We ran DFT (r2SCAN) on TaSi<sub>2</sub> in I4/mmm and found that its V/N is 14.5 A^3/atom. As measured, TaSi2 (P6422) has a volume of 14.47 Å³/atom (diffraction).